r2SCAN+rVV10 run on Rb₂CaCe₂Se₆ (space group C2/m, no. 12) finished: enthalpy of formation = -1.85 eV per atom
DFT (r2SCAN) run on KBa2PuO6 (space group P21/c) finished: average volume per atom = 17.7 Å^3/atom
DFT (r2SCAN) run on Li₃AlSb₂ (space group Ibam, no. 72) finished: energy above hull (E_hull) = 36 meV atom⁻¹, E_coh per atom = 2.80 eV per atom, crystallographic density Dx = 3.67 g/cm³, spin-orbit-corrected formation energy per atom = -0.565 eV per atom
DFT (r2SCAN) run on LaY₂Ir₇Cu₂ (space group R3̄m, no. 166) finished: nearest-neighbour Ir–Cu distance = 2.59 Å, Ir–Ir nearest-neighbor distance = 2.62 Å, nearest-neighbour Y–Ir distance = 3.04 Å, nearest-neighbour La–Cu distance = 3.08 Å
DFT (r2SCAN) run on LiLa₃GeS₇ (space group P6₃, no. 173) finished: elastic constant C11 = 106 GPa, elastic constant C12 = 38.0 GPa, elastic constant C13 = 47.2 GPa, elastic constant C33 = 96.4 GPa, elastic constant C44 = 38.7 GPa
DFT (r2SCAN) run on Ag3Au3Ga2 (space group Cmcm) finished: g(EF) = 0.27 per eV per atom
DFT (r2SCAN) run on Ta2Ni3Si (space group R-3m) finished: electric field gradient (EFG) Vzz at tantalum nuclei = -6.05 ×10²¹ V/m², Ta-site field-gradient asymmetry parameter = 0.00, Ta quadrupolar coupling constant CQ (absolute value) = 463 MHz, highest Ta NQR frequency = 99.3 MHz, electric field gradient (EFG) Vzz at nickel nuclei = -1.85 ×10²¹ V/m², Ni-site field-gradient asymmetry parameter = 0.21
r2SCAN+rVV10 run on C₁₆H₂₀MnN₆O₈ (space group P1̄, no. 2) finished: K0 = 25 GPa
r2SCAN+rVV10 run on C14H8F16I2N2 (space group P-1) finished: electric field gradient (EFG) Vzz at nitrogen nuclei = -7.29 ×10²¹ V/m², N-site field-gradient asymmetry parameter = 0.07, N quadrupolar coupling constant CQ (absolute value) = 3.60 MHz, highest N NQR frequency = 2.77 MHz, electric field gradient (EFG) Vzz at iodine nuclei = 126 ×10²¹ V/m², I-site field-gradient asymmetry parameter = 0.03
DFT (r2SCAN) run on Na2HgCdF6 (space group P21/c) finished: average volume per atom = 14.3 Å^3/atom
DFT (r2SCAN) run on Fe5Ga (space group Cmmm) finished: ħω_p = 5.46 eV, r.m.s. Fermi speed = 5.22 ×10⁵ m/s, ρλ = 10.9 ×10⁻¹⁶ Ω m², minimum plasma energy ħω_p = 5.30 eV, ωp,max = 5.72 eV, ρλ product along the best axis = 8.78 ×10⁻¹⁶ Ω m²
r2SCAN+U run on CaCdUF8 (space group I-4m2) finished: electron effective mass for density of states calculations = 17 m₀, effective DOS Nc (T = 300 K) = 1.8e+21 per cm³, gap to the next-higher conduction band in the same spin channel = 0.16 eV, separation between the spin-up and spin-down conduction band minima = 1.07 eV, mh* = 26 m₀, DOS effective mass m*_DOS (holes) = 21 m₀
DFT (r2SCAN) run on Pt₂NiAl (space group P4/mmm, no. 123) finished: D(EF) with spin-orbit interaction = 0.45 per eV per atom, cohesive energy Ec including the spin-orbit interaction = 5.30 eV per atom
r2SCAN+U run on Sc₂HfVO₆ (space group R3, no. 146) finished: mean atomic spin moment of vanadium including its induced spin density = 3 μ_B
DFT (r2SCAN) run on Nb12Pt3In (space group Pmmm) finished: spectral width of the hyperbolic regime = 0.00 eV, mean imaginary part of the interband dielectric function from 800 to 2500 nm = 71
r2SCAN+U run on Na₂TlMoF₆ (space group P2₁/c, no. 14) finished: modulus of the Mo atomic spin moment with SO coupling = 1.72 μ_B, spin contribution to the total magnetic moment with SOC = 3.00 μB per formula unit
DFT (r2SCAN) run on MgPd₄Cu₃ (space group P4/mmm, no. 123) finished: ħω_p = 5.74 eV, r.m.s. Fermi speed = 8.85 ×10⁵ m/s, ρλ = 13.4 ×10⁻¹⁶ Ω m², minimum plasma energy ħω_p = 5.56 eV, ωp,max = 5.83 eV, ρλ product along the best axis = 13.1 ×10⁻¹⁶ Ω m²
DFT (r2SCAN) run on LaPt₂GeSb (space group P2₁/m, no. 11) finished: g(EF) = 0.38 per eV per atom
r2SCAN+rVV10 run on Ba₂Ca₂Sb₂O (space group I4/mmm, no. 139) finished: nearest-neighbour Ca–O distance = 2.44 Å, nearest-neighbour Ba–O distance = 2.91 Å, nearest-neighbour Ca–Sb distance = 3.31 Å
r2SCAN+rVV10 run on SrCa₂YbSb₂O (space group I4mm, no. 107) finished: percentage of solar radiation absorbed by an opaque slab = 72 %, T_lum (film thickness 10 nm) = 60 %, spectral width of the hyperbolic regime = 0.00 eV, mean imaginary part of the interband dielectric function from 800 to 2500 nm = 2.9
r2SCAN+rVV10 run on ordered CsCuSe₀.₅S₀.₅ (space group Amm2, no. 38) finished: hole effective mass along the a axis = 0.24 m₀, hole effective mass along the b axis = 5.0 m₀
DFT (r2SCAN) run on Ti₅NiRh₄ (space group P4/mmm, no. 123) finished: ħω_p = 4.56 eV, r.m.s. Fermi speed = 3.29 ×10⁵ m/s, ρλ = 8.29 ×10⁻¹⁶ Ω m², minimum plasma energy ħω_p = 2.96 eV, ωp,max = 5.17 eV, ρλ product along the best axis = 6.42 ×10⁻¹⁶ Ω m²
DFT (r2SCAN) run on Ba₄GeSb (space group C2/c, no. 15) finished: g(EF) = 0.47 per eV per atom
r2SCAN+rVV10 shifted to the HSE06 gap run on Ba₃P₂Se₈ (space group P2₁/c, no. 14) finished: long-wavelength index of refraction = 2.45, high-frequency relative permittivity = 6.01, index of refraction n for 589 nm light = 2.65, birefringence Δn at long wavelengths = 0.086, birefringence at a wavelength of 589 nm = 0.118, energy at which direct absorption first reaches 1 per micrometre = 2.57 eV
r2SCAN+rVV10 run on C₅H₈O₅Zn (space group P2₁/c, no. 14) finished: K0 = 26 GPa
DFT (r2SCAN) run on Sr₂AlSi₂ (space group C2/m, no. 12) finished: L* = 69, CIELAB red-green coordinate a* = -3, CIELAB b* = 0.00, C* value in CIELAB color space = 3
DFT (r2SCAN) run on LaMg2NbN4 (space group Pmn21) finished: K0 = 114 GPa
r2SCAN+U run on ZnCr2O4 (space group P1) finished: average volume per atom = 10.4 Å^3/atom; vs expt.: ZnCr2O4 (Fd-3m): volume = 10.32 Å³/atom (298 K, diffraction)
DFT (r2SCAN) run on AgSeF₆ (space group P312, no. 149) finished: net magnetic moment μ = 0.00 Bohr magnetons per atom
DFT (r2SCAN) run on KNbO(P₂O₇) (space group P2₁/c, no. 14) finished: energy above hull (E_hull) = 8 meV atom⁻¹, E_coh per atom = 5.65 eV per atom, crystallographic density Dx = 2.97 g/cm³
DFT (r2SCAN) run on Ti₃Pd₂Pt₃ (space group Immm, no. 71) finished: interband contribution to ε2 at 3 eV = 22, interband contribution to ε2 at 5 eV = 10
r2SCAN+rVV10 run on C15H18N2 (space group P-1) finished: B/G = 2.20, vl = 3.83 km/s, speed of sound (transverse waves) = 2.04 km/s, average speed of sound = 2.27 km/s, θ_Debye = 331 K, minimum lattice contribution to the thermal conductivity = 1.0 W/m·K